At the EAM (force field) level, CuAl (No. 59) (remark: doubtful: it relaxed to a cell whose proportions differ from the given one's by over 8%) shows a V/N of 14.5 A^3/atom. Measurements on CuAl (C2/m) find a volume of 14.03 Å³/atom (diffraction). According to PET-OMAD-S (machine-learned potential), AgSrP (No. 194) has a V/N of 22.5 A^3/atom. Measurements on AgSrP (P63/mmc) find a volume of 23.09 Å³/atom (diffraction). At the DFT-PBEsol level, α′-InAg3 (5 GPa) shows a V/N of 17.0 A^3/atom. As measured, InAg3 (Pm-3m) at ambient pressure has a volume of 17.79 Å³/atom (diffraction). According to GFN1-xTB (tight binding), ordered Ge0.25Si0.75 (No. 115) ((001) in-plane biaxial strain of -1.6%) has a V/N of 22.2 A^3/atom. At the CHGNet 0.3.0 (machine-learned potential) level, ordered In0.5Al0.5N (No. 156) ((10-10) in-plane biaxial strain of -1.2%) shows a V/N of 13.1 A^3/atom. At the DFT-PBEsol level, Nb3In (Pm-3n) shows a V/N of 18.2 A^3/atom. In the lab, it shows a volume of 18.64 Å³/atom (diffraction). At the DFT (r2SCAN) level, ZnO (F-43m) shows a V/N of 11.8 A^3/atom. In experiments on ZnO (P63mc), the volume is 11.90 Å³/atom (298 K, diffraction). At the rSCAN level, ordered Si0.5Ge0.5 (No. 187) ((10-10) in-plane biaxial strain of -3.6%) shows a V/N of 20.2 A^3/atom. At the PET-MAD-S 1.6 (machine-learned potential) level, Nb4Si2CN (P-3m1) shows a V/N of 13.8 A^3/atom. According to EAM (force field), fluorite-type CuAl2 (Fm-3m) has a V/N of 17.0 A^3/atom. Experiment gives CuAl2 (I4/mcm) a volume of 14.96 Å³/atom (diffraction). According to RPBE+SOC, zinc-blende GaAs (F-43m) has a V/N of 24.5 A^3/atom. In experiments on GaAs (F-43m), the volume is 22.59 Å³/atom (diffraction). According to DFT-PBEsol, Al2BAs3 (No. 119) has a V/N of 19.7 A^3/atom.